DFT results

In2Ga2Se3Te (Cm, No. 8), +2% biaxial strain in the (100) plane, other dimensions held; rVV10; strain energy E_s 6.196 meV atom⁻¹; average in-plane normal stress (+ tensile, − compressive) 1.604 GPa
Y6Sb3Te2Se (C2/m, No. 12); DFT-HSE06; computed energy band gap 0.0 eV
Ag2CdSnSTe3 (Cm, No. 8); r²SCAN+rVV10 (remark: doubtful: the gap is so narrow that the bands may be inverted); hole effective mass (harmonic mean over directions) 0.296 m_0
Ga2AlNAs2 (P3m1, No. 156); DFT-PBEsol; bulk modulus B_0 83 GPa
sphalerite zinc selenide; DFT-PBEsol; direction-averaged lattice contribution to the thermal conductivity at 300 K 19.49 W/mK; isotropic average of the lattice thermal conductivity tensor at 300 K in the absence of isotopic disorder 20.52 W/mK [experiment: thermal conductivity 19 W/(m K) (300 K)]
In2BiSbS2 (Cm, No. 8), -3% uniaxial strain along [010]; r²SCAN+D3(BJ); computed energy band gap 1.1 eV
Y2PdAg (Fm-3m); DFT-PBEsol (remark: without LO-TO splitting); top zone-centre optical mode 163 cm-1
Au3SeF2 (Immm, No. 71); r²SCAN+SOC; DOS within ~0.2 eV of E_F 0.212 states/eV per atom
zinc-blende SiGe (F-43m), at 6 GPa; DFT-r2SCAN (remark: without LO-TO splitting); top zone-centre optical mode 441 cm-1 [experiment: Si0.5Ge0.5 (diamond-type random alloy, Fd-3m): highest zone-centre phonon 490 cm⁻¹ (film, 300 K, Raman scattering)]
FeRh2In (R-3m, No. 166), +2% biaxial strain in the (0001) plane, other dimensions held; PBEsol+DMFT (remark: not the ground state); largest paramagnetic-state d-shell local moment at long times 3.075 μB; maximum equal-time d-shell moment 3.182 μB
Ag2AlGaSSe3 (P1, No. 1); DFT-PBEsol; effective mass of electrons 0.11 m_0
Sn2V2CGe3 (Pmm2, No. 25); DFT-r2SCAN (remark: doubtful: it relaxed to a cell whose proportions differ from the given one's by over 8%); computed energy band gap 0.0 eV
Cu2SnSiO6 (Pmm2, No. 25); HISS (remark: not the ground state); net magnetization 0.2 μB per atom
BaMg2O3 (Immm, No. 71), -0.8% biaxial strain in the (100) plane; PBE0; computed E_g (direct) 5.753 eV
SrIr2In2 (I4/mmm, No. 139); AM05; V/N 22 Å³/atom
RuPb (Pm-3m, No. 221); r²SCAN+SOC (remark: doubtful); DOS within ~0.2 eV of E_F 0.269 states/eV per atom